Formula & Symmetry & Case & Theory & Remark & Result & experiment \\
\hline
Na₅InCl₈ & Cmmm, orthorhombic & - & DFT-r2SCAN & - & calculated band gap 4.39 eV & - \\
Ta₂MoTc & Fm3̄m, cubic & - & DFT-r2SCAN & - & bulk modulus 256 GPa & - \\
Ga₄NbO₈ & C2/m, monoclinic & - & DFT-r2SCAN & - & energy of formation -2.23 eV/atom & - \\
Ca₂H₃I & P3̄m1, trigonal & - & r2SCAN+rVV10 & - & shear modulus 29 GPa; Young's modulus 71 GPa & - \\
TiNb₂C₂ & R3̄m, rhombohedral & - & DFT-r2SCAN & - & volume 12.5 Å³/atom & - \\
LiSm₂Rh₂ & Immm, orthorhombic & - & DFT-r2SCAN & 4f moments left out & net moment 0.00 μB/atom & - \\
LiPdGa₂ & Fm3̄m, cubic & - & the RPA on formation and cohesion (on r2SCAN's orbitals) & - & cohesive energy by the RPA 3.16 eV per atom; formation energy by the RPA -0.543 eV per atom & - \\
ZrRhSb & P6₃/mmc, hexagonal & - & r2SCANh & - & energy of formation -0.86 eV/atom & - \\
HfMn₆Sn₆ & P6/mmm, hexagonal & - & r2SCAN+DMFT at 600 K with a fixed double counting & - & magnetic ions' share of the states at the poorer edge of the gap by DMFT, taken as 0 if there is no gap or a wide band sets it 0.00 %; mean lasting moment of the Mn atoms by DMFT 2.80 μB & - \\
BaS2 & C2/c & - & r2SCANh & - & calculated least direct gap 2.68 eV; density 3.75 g/cm³; energy above competing phases -12 meV/atom & density 3.84 g/cm³ (YbS2 type, single crystal, X-ray density, X-ray diffraction) \\
Rb3Ca2Cl7 & I4/mmm & - & DFT-r2SCAN & - & energy of formation -2.51 eV/atom & - \\
V₇W₂Mo₂ & C2/m, monoclinic & (403̄) slab & DFT-r2SCAN & - & surface energy 2.83 J/m2 & - \\
arsenopyrite iron arsenide sulfide & - & (001) slab, ISPIN = 1 & DFT-r2SCAN & - & surface energy 1.21 J/m2 & - \\
vanadium(IV) oxyfluoride (VOF₂) & Cc, monoclinic & - & r2SCAN+U & - & shear modulus 39 GPa; Young's modulus 79 GPa & - \\
NbRhSb & F4̄3m, cubic & (211) slab & DFT-r2SCAN & - & surface energy 1.18 J/m2 & - \\
4H-strontium manganese trioxide & - & - & r2SCAN+U & - & shear modulus 82 GPa; Young's modulus 205 GPa & - \\
K₆SrBr₈ & Fm3̄m, cubic & (110) slab & DFT-r2SCAN & - & surface energy 0.23 J/m2 & - \\
ilmenite-type ZnTiO3 & R-3 & - & DFT-HSE06 & - & energy of formation -2.53 eV/atom & formation enthalpy -309.1 kcal/mol (298 K) \\
zinc-blende indium monophosphide & - & - & AFQMC on cohesion (with the RPA's size correction) & - & cohesive energy by AFQMC 3.39 eV per atom; share of the cohesive energy that comes from correlation 48 % & cohesive energy 158.6 kcal/mol \\
Ca2NiGa3 & Cm & - & DFT-r2SCAN & - & density 4.85 g/cm³; energy above competing phases 41 meV/atom; cohesive energy 3.40 eV/atom; states at Fermi level 0.38 per eV per atom & - \\
Ti2NbZn & I4/mmm & - & PBEsol+DMFT at 600 K with a fixed double counting, paramagnetic & - & paramagnet's gap by DMFT 0.0 eV; mass enhancement by DMFT 1.19; electronic heat capacity coefficient γ by DMFT, per formula unit 13.5 mJ/(mol K²); largest instantaneous local moment along one axis by DMFT 1.76 μB; paramagnet's largest lasting local moment along one axis by DMFT 0.20 μB & - \\
LuNiC2 & Cm & - & DFT-r2SCAN & - & density 9.38 g/cm³; energy above competing phases -44 meV/atom; cohesive energy 6.47 eV/atom; states at Fermi level 0.12 per eV per atom & - \\
Hg₂ZnTeSe₂ & Cmc2₁, orthorhombic & (100) slab & r2SCAN+rVV10 & - & ionization energy 5.50 eV & - \\
ZrCo₆Ge₆ & P6/mmm, hexagonal & - & DFT-r2SCAN & - & volume 12.9 Å³/atom & volume 13.32 Å³/atom (diffraction) \\